C$_{7}$H$_{9}$NO$_{2}$ (P$\bar{1}$) | hybrid DFT (HSE06) | calculated direct band gap: 4.77 eV | bandgap calculated with spin–orbit coupling (SOC): 4.77 eV
P$_{2}$S$_{3}$ (P2$_{1}$/c) | r2SCAN+rVV10 | calculated direct band gap: 2.49 eV
CsMnF$_{4}$ (P4/n) | hybrid DFT (HSE06) | calculated direct band gap: 3.74 eV
Mg$_{2}$FeNbO$_{6}$ (R3) | hybrid DFT (HSE06) | calculated direct band gap: 4.11 eV
FrPb$_{2}$F$_{5}$ (I4/mmm) | hybrid DFT (HSE06) | calculated direct band gap: 4.73 eV | bandgap calculated with spin–orbit coupling (SOC): 4.19 eV | calculated minimum vertical band gap in the presence of SOC: 4.19 eV
DyCrO$_{4}$ (I4$_{1}$22) | hybrid DFT (HSE06) (remark: 4f levels left out) | calculated direct band gap: 2.32 eV
FrAgNpSe3 (Cmcm) | hybrid DFT (HSE06) | calculated direct band gap: 1.86 eV
Rb3ReH8 (I-42m) | hybrid DFT (HSE06) | calculated direct band gap: 3.24 eV | bandgap calculated with spin–orbit coupling (SOC): 3.24 eV | calculated minimum vertical band gap in the presence of SOC: 3.24 eV
Fr$_{2}$AuO$_{2}$ (I4/mmm) | hybrid DFT (HSE06) | calculated direct band gap: 1.53 eV
BaGa2Se4 (Cccm) | GW (G₀W₀@r2SCAN) | calculated direct band gap: 3.46 eV | renormalisation factor Z at the valence-band maximum: 0.78 | quasiparticle weight at the conduction band minimum: 0.80 | bandgap calculated with spin–orbit coupling (SOC): 3.22 eV | calculated minimum vertical band gap in the presence of SOC: 3.43 eV
ordered Ga$_{0.5}$Al$_{1.5}$O$_{3}$ (R$\bar{3}$) | hybrid DFT (HSE06) | calculated direct band gap: 6.93 eV | bandgap calculated with spin–orbit coupling (SOC): 6.88 eV [experiment: Ga0.5Al1.5O3 (alloy, R-3c): band gap 7.88 eV (film, XPS energy-loss onset)]
MnIn2VCl6 (P-1) | hybrid DFT (HSE06) | calculated direct band gap: 3.32 eV